Computed values

Within SCAN, cubic hafnium oxide (Fm-3m) is found to have a calculated smallest direct gap of 4.249 eV. Experiment gives HfO2 (phase not stated) a smallest direct gap of 5.9 eV.

tetragonal MgGeO2 (P4mm) (at 6 GPa) was studied in LDA, where its calculated smallest direct gap equals 1.796 eV.

Within r2SCAN, orthorhombic Sc5YN6 (Pmmm) (biaxial ε∥ = +0.8%, (001) plane) is found to have a calculated smallest direct gap of 0.369 eV.

Within GW (G₀W₀@PBE), cubic SnPtHf (F-43m) is found to have a calculated smallest direct gap of 2.417 eV.

B4 magnesium sulfide was studied in WC, where its calculated smallest direct gap equals 3.311 eV.

Within PBE0@PBE, tetragonal ZrPb3O5 (I4/mcm) (at 3 GPa) is found to have a calculated smallest direct gap of 3.256 eV.

Within GW (G₀W₀@PBE), tetragonal rutile tin dioxide is found to have a calculated smallest direct gap of 1.966 eV. Experiment gives SnO2 (P42/mnm) a band gap of 3.6 eV (bulk).

CuAu-type In0.5Ga0.5As was studied in HSEsol, where its calculated smallest direct gap equals 0.610 eV. In experiments on In0.5Ga0.5As (alloy, F-43m), the band gap is 0.72 eV (polycrystal, 300 K, direct, n = 5e16 to 2.5e18 cm-3, photoconductivity).

rock-salt InN (Fm-3m) was studied in PBE (remark: doubtful: the gap is so narrow that the bands may be crossed or inverted), where its calculated smallest direct gap equals 0.873 eV. Experimentally, InN (P63mc) has a band gap of 0.7 eV (photoluminescence).

tetragonal GaIn2Cu3Se6 (P-4m2) (biaxial ε∥ = -0.5%, (001) plane) was studied in PBE0, where its calculated smallest direct gap equals 1.498 eV.

Within GW (G₀W₀@PBE), orthorhombic barium chloride (Pnma) is found to have a calculated smallest direct gap of 7.312 eV.

tetragonal MgIn2Se4 (magnesium indium selenide) (I-42d) was studied in PBE0@PBE, where its calculated smallest direct gap equals 2.429 eV.